Computed values

According to SevenNet-l3i5 (machine-learned potential), KNaTl₂I₄ in P2/m (+3% uniaxial strain along [100], other dimensions held) has a strain energy per atom of 2.225 meV per atom and a σ (uniaxial, tension positive) of 0.530 GPa.
At the r²SCAN level, ZnRh₂ in Fd-3m (on the lattice of MgRh2) shows a calculated VBM–CBM gap of 0.0 eV.
At the HSE level, HfPtAu₂ in P4/mmm shows a mean atomic volume of 18 Å3/atom.
At the BEEF-vdW level, YRuAl in P-6m2 shows a lowest optical-branch frequency at the BZ center (negative for an imaginary mode) of 109.0 1/cm.
According to r²SCAN, Ni₂AuAg in Fm-3m has a density of states N(E) averaged over approximately E_F ± 0.2 eV of 1.064 states/eV per atom, a mean Fermi speed of 2.421 10⁵ m/s, a spin polarization near the Fermi level of -70.72 % and a maximum atom-resolved spin moment of 0.380 μB.
According to PBEsol+SOC, NbMo3 in Fm-3m has an enthalpy of formation of -0.1 eV/atom.
At the r²SCAN level, Cs₂GeS₃ in C2/m shows an average high-frequency dielectric constant of 3.408 and a directionally averaged long-wavelength refractive index of 1.846.
According to rMS-RPBEl, AgIn2AlF6 in Fm-3m has a mean atomic volume of 16 Å3/atom.
According to HSE, Mg2PN3 in Cmc21 has a mean atomic volume of 11 Å3/atom. When it is measured, the volume is 10.87 Å³/atom (diffraction).
At the HSE level, NbMo₂C₂N in Amm2 shows a calculated VBM–CBM gap of 0.0 eV.
At the HSE06+D3(BJ) level, 4H-tin disulfide in P6₃mc (+2% biaxial strain in the (0001) plane, other dimensions held) shows a calculated smallest direct gap of 2.408 eV. When unstrained SnS2 (CdI2 type (C6), P-3m1) is measured, the smallest direct gap is 2.88 eV (direct transition, optical absorption).
At the SCAN level, titanium ditelluride in P6₃/mmc shows a density of states N(E) averaged over approximately E_F ± 0.2 eV of 0.556 states/eV per atom.
According to HSE, La₃YO₈ in Cm has a calculated smallest direct gap of 5.463 eV.
At the GGA-PBEsol level, CuAu-ordered copper indium diselenide shows an enthalpy of formation of -0.4 eV/atom. In experiments on CuInSe2 (I-42d), the formation enthalpy is -200 kJ/mol.
According to DFT-LDA, SnGe₃Si₆ in R3m (+2.4% biaxial strain in the (0001) plane) has a mean atomic volume of 23 Å3/atom.
At the r²SCAN level, In5GaAsPSb4 in Cm (-0.5% uniaxial strain along [100]) (remark: without LO-TO splitting) shows a highest Γ-point phonon frequency of 295 1/cm.
At the WC level, Ga₂AlBi₃ in Pmm2 (on the lattice of Ga2AlSb3) shows a density of states N(E) averaged over approximately E_F ± 0.4 eV of 0.068 states/eV per atom.
At the vdW-DF3-opt2 level, Ir₂CuAl₄ in R-3m (+2.25% shear strain between [1-100] and [11-20]) shows a density of states N(E) averaged over approximately E_F ± 0.2 eV of 0.266 states/eV per atom.
According to GGA-PBEsol, SnSe₂O₆ in P2₁/c (+2.4% biaxial strain in the (100) plane, other dimensions held) has a strain energy per atom of 4.975 meV per atom and an average in-plane stress (σ_xx + σ_yy)/2 (tensile > 0) of 2.100 GPa.
At the PET-MAD-S 1.6 (machine-learned potential) level, AlB3P2Sb2 in Cmm2 (remark: without LO-TO splitting) shows a highest Γ-point phonon frequency of 644 1/cm.
According to r2SCAN+D3(BJ), Ga₂AlTe₃ in C2/m (-2.4% uniaxial strain along [010]) has a mean atomic volume of 31 Å3/atom.
According to HISS, Ga5P3Sb2 in R3m (+0.8% uniaxial strain along [11-20]) has a mean atomic volume of 23 Å3/atom.
According to GGA-PBEsol, CaGa₂As₂ in R-3m (remark: without LO-TO splitting) has a highest Γ-point phonon frequency of 274 1/cm.
At the HSE06+D3(BJ) level, SbN in C2/m shows a calculated VBM–CBM gap of 1.8 eV.
At the HSE level, FeSi in Pm-3m (+2% biaxial strain in the (001) plane) shows a calculated VBM–CBM gap of 0.0 eV. In experiments on unstrained FeSi (ε, B20, P213), the band gap is 0.06 eV.
At the HISS+SOC level, Rh4Bi4Se3S in R3 (-0.8% uniaxial strain along [11-20]) shows a calculated smallest direct gap of 1.211 eV, a strain energy per atom of 0.715 meV per atom and a σ (uniaxial, tension positive) of -1.404 GPa.
According to GGA-PBEsol, Ca₈N₄Se in F-43m has a mean atomic volume of 22 Å3/atom.
According to GGA-PBEsol, spinel magnesium orthogermanate (at 3 GPa) has an a of 8.214 Å, a mass density of 4.440 g/cm^3, a ⟨d_NN⟩ of 1.859 Å, a shortest Mg nearest-neighbour distance of 2.051 Å, a first-shell Mg bond distance (max.) of 2.051 Å and a ΔV/V_0 of -1.665 %. In the lab, Mg2GeO4 (spinel, Fd-3m) shows a = 8.255 Å (high-pressure phase). In the lab, Mg2GeO4 (spinel, Fd-3m) at ambient pressure shows a density of 4.38 g/cm³.
According to r²SCAN, CdZn₃S₂Se₂ in Amm2 has a mean atomic volume of 23 Å3/atom.
At the PET-OMat-S (machine-learned potential) level, TiNb₂TaC₄ in Pmm2 shows a modulus of rigidity (Hill average) of 170.4 GPa, an aggregate Young's modulus Y (VRH) of 427.2 GPa, a Voigt-Reuss-Hill Poisson ratio ν_VRH of 0.253, a longitudinal sound velocity v_l (polycrystalline) of 7.720 km/s, a S-wave velocity of the polycrystalline material of 4.438 km/s and a Debye temperature Θ_D from the average sound velocity of 657.9 K.
According to GGA-PBEsol, ZrNbTiN₃ in P-3m1 has a mean atomic volume of 10 Å3/atom.
According to GGA-PBEsol, AuVO₃ in Cm has a mean atomic volume of 16 Å3/atom.